compound	symmetry	case	measured	theory	remark	result
hcp Re	P63/mmc	+1.5% biaxial strain in the (0001) plane	-	EAM (force field)	-	softest optical mode frequency at q = 0 (negative if unstable) 131.4 cm^-1
trigonal SbI3	-	external pressure of 2 GPa	SbI3 (R-3) at ambient pressure: volume = 42.20 Å³/atom (diffraction)	PET-MAD-S 1.6+D3(BJ) (machine-learned potential)	-	average volume per atom 36.5 A^3/atom
γ′-Fe4C	-	FM spin arrangement	-	PBEsol	doubtful: it includes the strain energy of another functional's geometry	formation enthalpy 0.10 eV per atom
In2Ga3Al3N8	Pm, No. 6	-	-	PBE	-	CBM effective mass 0.18 m_0
HfTa2NbSi4	Pmm2	-	-	PET-MAD-S 1.6 (machine-learned potential)	-	average volume per atom 16.4 A^3/atom
cinnabar-phase HgSe	P3121, No. 152	-	-	MS2	-	near-Fermi-level density of states (DOS, window half-width ≈ 0.2 eV) 0.385 states/eV per atom
VW2NbS8	Pmm2, No. 25	-	-	PBE+D3(BJ)	doubtful	near-Fermi-level density of states (DOS, window half-width ≈ 0.4 eV) 0.438 states/eV per atom; spin polarization ratio near the Fermi energy -4.02 %; largest local spin magnetic moment μ_spin 0.214 Bohr magnetons
InGa7Te8	P3m1	-	-	PBE+D3(BJ)	-	mass per unit volume 5.536 g/cm^3; average nearest-neighbor distance ⟨dNN⟩ 2.596 Å; lattice parameter a 4.108 Å; cell parameter along the c axis 33.33 Å; mean Te-site bond distance (CN = 3) 2.703 Å
wurtzite CdSe	-	(11-20) in-plane biaxial strain of +1.6%	unstrained CdSe (P63mc): band gap = 1.7 eV (bulk)	HSE06@PBE	-	calculated Eg 1.29 eV
Ga5AlAsSb5	Cm, No. 8	-	-	PBEsol	-	calculated Eg 0.00 eV
HfZrTiSe6	R3, No. 146	-	-	PBE	doubtful	near-Fermi-level density of states (DOS, window half-width ≈ 0.2 eV) 0.147 states/eV per atom
TiO2	Fd-3m, No. 227	ε_biax = -2.25% in the (110) plane, all other strains zero	unstrained TiO2 (anatase, I41/amd): electron mass = 1 m_e (approximate)	GFN1-xTB (tight binding)	-	CBM effective mass 1.64 m_0